According to TM, the (110) facet of BaCaZnAs2 [Cmc2_1] (4.2 Å slab) (remark: doubtful: it includes the strain energy of another functional's geometry) has a specific surface energy of 0.80 J m⁻².

According to rVV10, Cd replacing Al (Cd_{Al}) in PdGa4Al [I4/mcm] (25% Cd doping) (remark: doubtful) has a N(E) within ~0.4 eV of EF of 0.332 states/eV per atom.

According to HSE12, the (100) facet of CoI2O6 [P2_1] (10.8 Å slab) has a calculated bandgap of 4.44 eV. In experiments on bulk CoI2O6 (P21), the band gap is 3.7 eV (powder, optical absorption edge).

According to DFT (PBEsol), NbW [Amm2] has a N(E) within ~0.2 eV of EF of 0.609 states/eV per atom.

At the PET-OMAD-S (machine-learned potential) level, SrMg2Ir2 [I4/mmm] shows a formation energy of -0.15 eV atom⁻¹.

At the DFT (r2SCAN) level, NbMoPt14 [P4/mmm] shows a cell parameter a of 5.561 angstrom and a c of 7.954 angstrom.

According to r2SCAN+SOC, a neutral Te-on-Se antisite in Y2TeSe [R3m] (28-atom cell) (remark: doubtful: the average over energy may be far from the value at the Fermi level itself, and can even change the other way) has a N(E) within ~0.4 eV of EF of 0.341 states/eV per atom.

According to DFT (r2SCAN), a (001)-oriented film of Au5Ag6Ga (thickness ≈ 12 Å, indexed as {110} in the underlying tetragonal cell, Li substituted for the outermost Ag) (remark: doubtful) has a N(E) within ~0.2 eV of EF of 0.277 states/eV per atom.